Simulation summary

When rhombohedral lead chloroplatinate [R-3m] is calculated with r²SCAN+rVV10, the formation energy is -0.93 eV per atom.

We ran DFT (r2SCAN) on rhombohedral Gd2Pt2Zr [R-3] and found that its formation energy is -1.01 eV per atom.

When Pb3TiO6 [R3] is calculated with hybrid DFT (HSE06), the formation energy is -1.58 eV per atom.

We ran HSEsol on orthorhombic BaCaMgTe3 [Cmcm] and found that its formation energy is -1.62 eV per atom.

We ran DFT-PBEsol on rhombohedral lutetium orthoaluminate [R-3] and found that its formation energy is -3.35 eV per atom.

We ran r²SCAN+rVV10 on trigonal B11O10S7Si2 [P-3] and found that its formation energy is -1.66 eV per atom.

We ran DFT (r2SCAN) on monoclinic F2OTe [P21] and found that its formation energy is -1.82 eV per atom.

When luzonite AsCu3S4 is calculated with DFT-PBE, the formation energy is -0.21 eV per atom. When AsCu3S4 (Pmn21) is measured, the formation enthalpy is -172.2 kJ/mol (powder, 298 K, EMF).

When tetragonal Co2Ga2Ge [P-4c2] is calculated with DFT (r2SCAN), the formation energy is -0.05 eV per atom.

When tetragonal lithium aluminum ditelluride [I-42d] is calculated with r²SCAN+rVV10, the formation energy is -0.83 eV per atom.

We ran r²SCAN+rVV10 on monoclinic BaPSb [P21/m] and found that its formation energy is -0.93 eV per atom.

When orthorhombic CuKNa2O2 [Pnnm] is calculated with DFT (r2SCAN), the formation energy is -1.23 eV per atom.